LDA predicts that HfO4Ti (space group I-4m2) (remark: without LO-TO splitting) has a highest-frequency Γ mode without LO–TO splitting of 703 cm⁻¹.
SCAN gives GeTe2Zn (space group R-3m) (remark: doubtful: it includes the strain energy of another functional's geometry) an E_f of -0.10 eV per atom.
rev-vdW-DF2 predicts that GaN (space group P-6m2) has a mean atomic volume of 13.6 A^3/atom. In experiments on GaN (P63mc), the volume is 11.52 Å³/atom (diffraction).
PBEsol predicts that Al4NPSb2 (space group R3m) has a density of states within about 0.2 eV of the Fermi energy of 0.186 states/eV per atom.
PBEsol predicts that NiSi4Ti (space group R-3m) has a density of states within about 0.2 eV of the Fermi energy of 0.342 states/eV per atom.
PBEsol gives AgAs2CoSi2 (space group R3m) a computed band gap of 0.00 eV.
revTPSS predicts that HfNbO8Zr2 (space group P-4m2) (remark: doubtful) has a density of states within about 0.4 eV of the Fermi energy of 0.249 states/eV per atom.
PBEsol gives H2KO3PS (space group Cm) (remark: without LO-TO splitting) a highest-frequency Γ mode without LO–TO splitting of 2271 cm⁻¹.
vdW-DF gives Ir3O8Rh (space group Cmmm) (remark: without LO-TO splitting) a highest-frequency Γ mode without LO–TO splitting of 706 cm⁻¹.
PBE predicts that Ag3Sb (space group Pmmn) (biaxial ε_∥ = -1%, (010) plane) has a mean atomic volume of 19.8 A^3/atom. When unstrained Ag3Sb (Pmmn) is measured, the volume is 19.03 Å³/atom (diffraction).
PET-MAD-S 1.6 (machine-learned potential) predicts that K5NaSe3 (space group P-62m) has an E_f of -1.14 eV per atom.
PBE+D3(BJ) predicts that 1T-NiTe2 (space group P-3m1) (biaxial ε_∥ = -2%, (0001) plane) has a cell parameter a of 3.763 Å, a length of lattice vector c of 5.228 Å, a ρ_calc of 8.131 g/cm³, an average nearest-neighbor distance of 2.556 Å, a minimum distance from Te to its nearest neighbors of 2.556 Å and a longest Te–X distance (X = first-shell neighbor) of 2.556 Å. When unstrained NiTe2 (CdI2 type (C6), P-3m1) is measured, a = 3.86, c = 5.29 Å. When unstrained NiTe2 (P-3m1) is measured, the density is 7.72 g/cm³ (directly measured).